Simulation summary

[r2SCAN] orthorhombic Sc2Se2Te [Immm, #71]: lattice thermal conductivity along a at 300 K by the Boltzmann equation in r2SCAN = 7.20 W/(m K), lattice thermal conductivity along b at 300 K by the Boltzmann equation in r2SCAN = 6.67 W/(m K), lattice thermal conductivity along c at 300 K by the Boltzmann equation in r2SCAN = 4.44 W/(m K), free path beyond which half of the heat is carried at 300 K by the Boltzmann equation in r2SCAN = 31.4 nm, mean lattice thermal conductivity with one isotope of each element at 300 K by the Boltzmann equation in r2SCAN = 6.19 W/(m K), share of the heat-carrying phonons' scattering that is by four-phonon collisions in r2SCAN at 300 K = 15.22 %
[Boltzmann equation in the hybrid HSE06] matlockite-type BaBrF: share of the lattice thermal conductivity that is tunnelling between modes at 300 K by the Boltzmann equation in HSE06 = 7.33 %, ratio of the best direction's lattice thermal conductivity to the worst's at 300 K by the Boltzmann equation in HSE06 = 1.60, lattice thermal conductivity in its worst direction at 300 K by the Boltzmann equation in HSE06 = 1.23 W/(m K), mean width of the phonons, as a share of their frequency, at 300 K by the Boltzmann equation in HSE06 = 3.60 %, mean lattice thermal conductivity at 300 K by the Boltzmann equation in HSE06 = 1.72 W/(m K), mean lattice thermal conductivity in HSE06 at 300 K in grains of 20 nm = 1.13 W/(m K)
[r2SCAN] orthorhombic Co3Mn [Pmmn, #59]: largest atomic moment = 3.38 μB, magnetisation = 2.23 T, size of the spin polarisation at Fermi level = 69 %, lead of parallel spins over the best other order = 56 meV per magnetic atom; vs expt.: Co0.75Mn0.25 (alloy, Fm-3m): ordered moment 0.6 μB (for Co, average moment), saturation moment per atom 0.5 μB (magnetisation)
[r2SCAN] chalcopyrite AlCuSe2 [I-42d, #122], temperature: 300: lattice thermal conductivity in its best direction at 300 K by the Boltzmann equation in r2SCAN = 6.12 W/(m K), mean lattice thermal conductivity with one isotope of each element at 300 K by the Boltzmann equation in r2SCAN = 5.78 W/(m K), share of the heat-carrying phonons' scattering that is by four-phonon collisions at 300 K by the Boltzmann equation in r2SCAN = 14.4 %, free path beyond which half of the heat is carried at 300 K by the Boltzmann equation in r2SCAN = 151.2 nm, lattice thermal conductivity along a at 300 K by the Boltzmann equation in r2SCAN = 5.54 W/(m K), lattice thermal conductivity along b at 300 K by the Boltzmann equation in r2SCAN = 5.54 W/(m K)
[AMSET without the carriers' screening of phonons (r2SCAN's bands fitted to HSE06's, with spin-orbit coupling)] tetragonal ordered Ge0.5Si0.5O2 [I-4, #82]: share of polar phonons in the pure crystal's scattering of electrons at 600 K = 94 %, ratio of the best axis's peak power factor with electrons at 600 K by AMSET to the worst axis's at that doping = 1.0, peak power factor with electrons at 600 K by AMSET along the best axis = 1.7 μW/(cm K²), conductivity with 10¹⁹ electrons per cm³ at 600 K by AMSET = 15 S/cm, mobility with 10¹⁹ electrons per cm³ at 600 K by AMSET = 9 cm²/(V s)
[r2SCAN+rVV10] (010)-oriented triclinic Cu2GeS2Te2Zn surface [P1, #1]: surface energy = 0.54 J/m²
[Boltzmann transport at a constant relaxation time (r2SCAN's bands fitted to HSE06's, with spin-orbit coupling)] orthorhombic CdCu2Se2SiTe2 [Fmm2, #42], temperature: 600, bands: hse06, doping: 19: Seebeck coefficient with 10¹⁹ holes per cm³ at 600 K from the bands alone = 364 μV/K, conductivity mass with 10¹⁹ holes per cm³ at 600 K = 0.59 mₑ, complexity factor with 10¹⁹ holes per cm³ at 600 K = 1.7, peak power factor with holes at 600 K for 10 fs = 39.9 μW/(cm K²), peak power factor with holes at 600 K for 10 fs along the best axis = 91.9 μW/(cm K²), ratio of the best axis's peak power factor with holes at 600 K to the worst axis's at that doping = 6.3
[r2SCAN] rhombohedral SSc2Zn [R-3m, #166]: bulk modulus = 84 GPa